r²SCAN run on L21 Ru2HfSn finished: volume per atom = 16.4 Å3/atom
r²SCAN run on MgSn6O12 (R-3) finished: volume per atom = 12.4 Å3/atom
r2SCAN+rVV10 run on B1 F7 S1 (I23, cubic) finished: volume per atom = 24.9 Å3/atom; vs experimental value: B1 F7 S1 (Pnma): volume = 13.77 Å³/atom (diffraction)
r2SCAN+rVV10 run on KSbO3 (R-3) finished: volume per atom = 15.2 Å3/atom; vs experimental value: volume = 15.11 Å³/atom (diffraction)